Computed values

Compound  Space group  System  measured  Functional  Remark  Volume per atom [Å³/atom]
(Gd$_{0.375}$La$_{0.625}$)$_{2}$CuO$_{4}$  I4/mmm, no. 139  statistically disordered mixed crystal  -  r2SCAN meta-GGA  -  13.8
CdZnTe (Cd content 88.6%)  F$\bar{4}$3m, no. 216  statistically disordered mixed crystal  -  r2SCAN+rVV10  -  33.8
Bi$_{0.5}$Sb$_{0.5}$O$_{2}$  C2/c, no. 15  statistically disordered mixed crystal  -  r2SCAN meta-GGA  -  13.6
BaIr$_{2}$O$_{6}$  P$\bar{3}$1m, no. 162  -  -  r2SCAN meta-GGA  -  15.1
Nb$_{1.286}$Hf$_{3.714}$Te$_{4}$  I4/m, no. 87  statistically disordered mixed crystal  -  r2SCAN meta-GGA  -  23.6
FeSnZr  I4/mcm, no. 140  statistically disordered mixed crystal  -  r2SCAN meta-GGA  The cell didn't keep the structure that is given, since it was strained by 4%, so its values are those of a distorted form  18.9
CeCu2Cl6  R3  -  -  r2SCAN+rVV10  -  24.5
CaS$_{4}$Y$_{2}$  Pnma, no. 62  -  -  r2SCAN meta-GGA  -  23.8
Se$_{5}$Ti  Cmcm, no. 63  -  -  r2SCAN+rVV10  -  24.4
molybdenum dinitride  P$\bar{6}$m2, no. 187  -  -  r2SCAN meta-GGA  -  9.4
Gd$_{2}$Ti$_{1.75}$Sn$_{0.25}$O$_{7}$  Fd$\bar{3}$m, no. 227  statistically disordered mixed crystal  -  r2SCAN meta-GGA  -  12.1
beta-tin  I4$_{1}$/amd, no. 141  -  volume 27.05 Å³/atom (diffraction)  r2SCAN meta-GGA  -  27.6